Calculations on willemite-II Si₃N₄ (under uniaxial strain of -1.5% in the [001] direction) with PBE yield a volume of 9.7 Å³/atom. In the lab, unstrained Si3N4 (P63/m) shows a volume of 10.39 Å³/atom (150 K, diffraction). Calculations on Y₃GeN₃O₂ (Fmm2) with PBEsol yield a calculated band gap of 2.27 eV. Calculations on Al2B4N5Sb (Amm2) with PBE+D3(BJ) (remark: doubtful) yield a hole mass (harmonic mean over directions) of 0.396 m_e. With PBEsol, we obtain for HfTiSn2O8 (P3m1) (+1% uniaxial strain along [0001]) a volume of 28.4 Å³/atom. Calculations on NbMoCo₆ (P6̄m2) (under uniaxial strain of -2.25% in the [0001] direction) with LDA (VWN) yield a density of states within about 0.2 eV of the Fermi level of 1.021 states/eV per atom and a largest spin moment on one atom of 0.000 μB. With PBEsol, we obtain for Sr₂ZrTiO₆ (Amm2) (at a pressure of 4 GPa) a longest distance from Sr to its first shell of neighbours of 3.108 Å and a change in volume of -2.614 %. Calculations on wurtzite GaAs (P6₃mc) with PET-OMAD-S (machine-learned potential) yield a volume of 22.7 Å³/atom. In experiments on GaAs (F-43m), the volume is 22.59 Å³/atom (diffraction). With LDA (VWN), we obtain for Sr₂CrReO₆ (Fm3̄m) (remark: doubtful) a net magnetic moment of 0.10 μB/atom. Experimentally, Sr2CrReO6 (Fm-3m) has a saturation moment per atom of 0.129 μB (film, magnetometry). With PBEsol, we obtain for shandite Co₃Sn₂S₂ a lattice constant a of 5.290 Å, a lattice constant c of 12.98 Å, a density of 7.574 g/cm³ and a mean distance to the nearest neighbour of 2.282 Å. In experiments on it, a = 5.361 Å (rhombohedral, 180 K) and the density is 7.29 g/cm³ (rhombohedral, 123 K, calculated from X-ray cell). Calculations on V₃Sb₂O₈ (P2₁/c) with r2SCAN yield a largest spin moment on one atom of 2.440 μB. With PBEsol, we obtain for AgInSnO₄ (Pmc2₁) a density of states within about 0.4 eV of the Fermi level of 0.116 states/eV per atom. With r2SCAN, we obtain for HfTi₃Si₈ (Amm2) a longest distance from Ti to its first shell of neighbours of 2.934 Å. Calculations on CrVO4-type PVO4 (Cmcm) (-3.6% uniaxial strain along [100]) with PBEsol (remark: not the ground state) yield a net magnetic moment of 0.33 μB/atom. Calculations on Hf₃Zr₂S₃Se₇ (P3m1) with MACE-MPA-0+D3(BJ) (machine-learned potential) (remark: without LO-TO splitting) yield a highest zone-center phonon frequency of 314 cm-1. Calculations on layered rock salt NaInO₂ with HSE06@PBE yield a calculated band gap of 3.25 eV. Experiment gives it a band gap of 3.9 eV (powder). Calculations on Fe2CoPd (P4/mmm) with PBEsol (remark: without LO-TO splitting) yield a highest zone-center phonon frequency of 282 cm-1. With PET-MAD-S 1.6 (machine-learned potential), we obtain for Li₂VNbO₆ (R3) a shear modulus (Hill average) of 49.12 GPa, a Young's modulus (Hill average) of 127.2 GPa, an elastic constant C11 of 188.3 GPa, an elastic constant C12 of 55.82 GPa, an elastic constant C13 of 56.47 GPa and an elastic constant C33 of 217.2 GPa. Calculations on In₂GaAs₂Sb (P3m1) with r2SCAN yield a calculated band gap of 0.00 eV. With SCAN, we obtain for YScGa2N4 (I-4) a mean electron effective mass of 0.54 m_e. Calculations on Al₂SeS (R3m) with LDA yield a hole mass (harmonic mean over directions) of 0.459 m_e, a shear modulus (Hill average) of 19.84 GPa, a Young's modulus (Hill average) of 49.78 GPa, an elastic constant C11 of 109.0 GPa and an elastic constant C12 of 28.17 GPa. Calculations on Sr₂PbSnF₈ (P4mm) with PET-MAD-S 1.6+D3(BJ) (machine-learned potential) yield a formation energy of -3.35 eV/atom. With PBE, we obtain for In6PtGe2O9 (Fm-3m) (+1.5% biaxial strain in the (001) plane) a calculated band gap of 1.31 eV. With PBEsol, we obtain for SnSiO4 (P2) (+2% uniaxial strain along [010]) a calculated smallest direct gap of 2.178 eV. With PET-OMAD-S (machine-learned potential), we obtain for Sn₉C (Cm) a bulk modulus of 48 GPa. With PBE0, we obtain for 1T-HfS₂ (under biaxial strain of +3% in the (0001) plane) a calculated band gap of 2.62 eV. As measured, unstrained HfS2 (P-3m1) has a band gap of 1.96 eV (indirect). With PBE+D3(BJ), we obtain for ScSbSeTe₂ (R3m) a lattice constant a of 4.056 Å, a lattice constant c of 29.21 Å, a density of 5.996 g/cm³, a mean distance to the nearest neighbour of 2.861 Å, a shortest distance from Se to its first shell of neighbours of 2.788 Å and a longest distance from Se to its first shell of neighbours of 3.122 Å. With PBEsol, we obtain for Mg5ZnO6 (P-3m1) a mean electron effective mass of 0.38 m_e. With PBEsol+D3(BJ), we obtain for LiNO₃ (R3̄c) (under uniaxial strain of +0.5% in the [112̄0] direction) a volume of 9.2 Å³/atom. With HSE06, we obtain for orthorhombic perovskite BaTiO₃ (under biaxial strain of -2.4% in the (001) plane, other dimensions fixed) a calculated band gap of 3.45 eV. Measurements on BaTiO3 (perovskite) find a band gap of 3.2 eV (approximate, undoped). With PBE, we obtain for LiPb (Amm2) a density of states within about 0.4 eV of the Fermi level of 0.376 states/eV per atom. Calculations on AgInO₂ (R3m) with PBE yield a calculated band gap of 0.00 eV. When AgInO2 (R-3m) is measured, the band gap is 2.0 eV. With HSE06@PBE, we obtain for a 2D slab of InSe an ionization energy of 6.42 eV.